Q: What does PBEsol give for Ba$_5$SrTi$_4$O$_{14}$ in No. 38 (+1% strain applied along the [001] axis)?
A: The energy relative to the unstrained cell is 0.655 meV/atom and the uniaxial stress, positive in tension is 1.596 GPa.

Q: What does r²SCAN-L give for GeSi7C2 in Cm (on the lattice of SnSi7C2) (remark: doubtful: the gap is so narrow that the bands may be crossed or inverted)?
A: The computed smallest direct gap is 0.453 eV.

Q: What does PBEsol give for CaLaRu$_4$Ge$_4$ in No. 123?
A: The bulk modulus is 123 GPa.

Task: estimate the rigid-ion Morse (force field) result for cubic BaTiO$_3$ in No. 221.
Answer: volume 12.8 Å³ per atom
Experiment gives it a volume of 12.86 Å³/atom (diffraction).

Q: What does PBEsol give for CsK2Cl3 in P-3m1?
A: The shear modulus (Hill average) is 8.65 GPa, the Young's modulus (Hill average) is 22.18 GPa, the elastic constant C11 is 27.13 GPa, the elastic constant C12 is 9.54 GPa and the elastic constant C13 is 13.57 GPa.

Task: estimate the r2SCAN result for Ti6ZnSn in P4/mmm (-1% uniaxial strain along [001]).
Answer: density of states within about 0.4 eV of the Fermi level 1.221 states/eV per atom, energy relative to the unstrained cell 0.613 meV/atom and uniaxial stress, positive in tension -0.860 GPa

Task: estimate the r²SCAN+D3(BJ) result for C$_6$H$_8$N$_2$O$_2$ in No. 14 (pressurized to 4.5 GPa) (remark: without LO-TO splitting).
Answer: highest zone-center phonon 3217 cm⁻¹

Task: estimate the PBEsol result for ordered Ta$_{0.25}$Nb$_{0.75}$N in No. 25.
Answer: volume 10.4 Å³ per atom

Task: estimate the MACE-MPA-0 (machine-learned potential) result for NbMoW$_4$CN$_5$ in No. 6.
Answer: volume 10.1 Å³ per atom

Q: What does r2SCAN give for Mg2Cd5STe6 in Cm (-2% uniaxial strain along [010])?
A: The computed smallest direct gap is 1.330 eV.

Task: estimate the PBEsol result for Cd$_5$HgSSe$_5$ in No. 146.
Answer: hole mass (harmonic mean over directions) 0.119 m_e

Task: estimate the LDA result for Cd$_5$BeS$_5$Se in No. 8.
Answer: computed band gap 0.97 eV

Task: estimate the LDA result for C$_6$I$_6$ in No. 14 (-2.25% biaxial strain parallel to (001)).
Answer: computed band gap 0.95 eV

Task: estimate the TM result for Ta$_3$MoC$_4$ in No. 221.
Answer: volume 10.9 Å³ per atom

Task: estimate the LDA result for cubic GeTe in No. 225 (pressurized to 2 GPa).
Answer: density of states within about 0.2 eV of the Fermi level 0.045 states/eV per atom, shear modulus (Hill average) 51.05 GPa, Young's modulus (Hill average) 122.6 GPa, elastic constant C11 209.4 GPa, elastic constant C12 -2.17 GPa and elastic constant C44 29.85 GPa
Experimentally, GeTe (R3m) at ambient pressure has a shear modulus of 23.4 GPa (ultrasonic pulse-echo time of flight) and a Young's modulus of 50.9 GPa (resonant ultrasound spectroscopy at room temperature).

Q: What does rev-vdW-DF2 give for Nb$_2$Mo$_3$ in No. 12?
A: The volume is 16.4 Å³ per atom.

Q: What does OFR2 give for Zn7Sn in Fm-3m?
A: The formation energy is 0.14 eV per atom.

Task: estimate the PBEsol+DMFT result for Cu$_3$Ni$_2$AgIn$_2$ in No. 160.
Answer: largest lasting moment of a d shell in the paramagnet 0.139 μB, largest instantaneous moment of a d shell 0.976 μB and mass enhancement of the quasiparticles 1.439

Q: What does r²SCAN+SOC give for Na$_2$TcFCl$_5$ in No. 107?
A: The formation energy is -1.48 eV per atom.

Q: What does PBEsol give for Fe$_2$NiPdTe$_8$ in No. 12?
A: The magnetic moment is 0.10 μB per atom.

Task: estimate the HSE06 result for mu-Nb$_6$Co$_7$.
Answer: computed band gap 0.00 eV

Q: What does DD-r²SCANH give for beta-Ge$_3$N$_4$ (+3% biaxial strain parallel to (11$\bar{2}$0))?
A: The computed smallest direct gap is 3.898 eV.

Task: estimate the r2SCAN result for GaAl$_3$B$_2$N$_6$ in No. 156 (pressurized to 2.5 GPa).
Answer: hole mass (harmonic mean over directions) 0.807 m_e

Task: estimate the BEEF-vdW result for Ge6Se5Te in C2/m (+1% uniaxial strain along [010]).
Answer: energy relative to the unstrained cell 0.507 meV/atom and uniaxial stress, positive in tension 0.676 GPa